Compound, Symmetry, Theory, Remark, Result, expt.
cubic strontium germanate, -, DFT (PBE), -, C33 277 GPa; C44 138 GPa; C66 138 GPa, -
Ruddlesden-Popper Sr2TiO4, I4/mmm, revTPSS, -, computed direct band gap 2.26 eV, -
HgBaS₂, "Pmc2₁, #26", B3LYP, -, lattice parameter along the a axis 4.316 Å; lattice constant b 14.833 Å; cell parameter along the c axis 7.551 Å, "a = 4.217, b = 14.409, c = 7.335 Å (296 K, diffraction, on the paper's own axes)"
γ-copper(I) bromide, -, revPBE+D3, -, atomic volume 22.0 Å^3/atom, volume 23.03 Å³/atom (diffraction)
SmBiW2O9, Pnma, PBE0, -, atomic volume 14.2 Å^3/atom, "volume 14.09 Å³/atom (293 K, diffraction)"
zinc-blende indium phosphide, "F4̄3m, #216", HSEsol, "of the electrons alone, at long wavelengths", refractive index 3.03; optical anisotropy Δn 0.000, refractive index 3.29 (at 1000 nm)
NdPO4, P21/c, HSEsol, -, C33 210 GPa; C44 60.4 GPa; C66 56.7 GPa, -
AlTa₂C MAX phase, -, LAK, -, G (polycrystalline average) 128 GPa; E_iso 319 GPa; Poisson's ratio (polycrystalline average) 0.242; C11 355 GPa; C12 138 GPa; C13 129 GPa, "shear modulus 121 GPa (polycrystal, experiment), Young's modulus 292 GPa (211 MAX phase), Poisson's ratio 0.2 (211 MAX phase)"
Sn₃HgCs₂Se₈, "P2₁2₁2₁, #19", DFT (PBEsol), -, lattice parameter along the a axis 7.951 Å; lattice constant b 12.536 Å; cell parameter along the c axis 18.500 Å, "a = 7.92, b = 12.666, c = 18.538 Å (293 K, diffraction, on the paper's own axes)"
alpha-calcium hydride, -, HSEsol, -, atomic volume 11.5 Å^3/atom, "volume 12.25 Å³/atom (150 K, diffraction)"
3R-cuprous chromite, -, r2SCANh, -, C33 507 GPa; C44 30.3 GPa; C66 84.9 GPa, C33 470 GPa (experimental value quoted from Aktas et al.)
VAgK₂S₄, "Fddd, #70", PBE+U, -, atomic volume 27.4 Å^3/atom, volume 26.18 Å³/atom (diffraction)